DFT results

## tetragonal ZnCdSe₂ [P4̄m2]
HSE results
calculated least direct gap: 1.84 eV
calculated band gap with spin-orbit coupling: 1.71 eV
observed: ZnCdSe2 (alloy, F-43m): band gap = 2.1 eV (experimental value quoted from Adachi's 2009 compilation)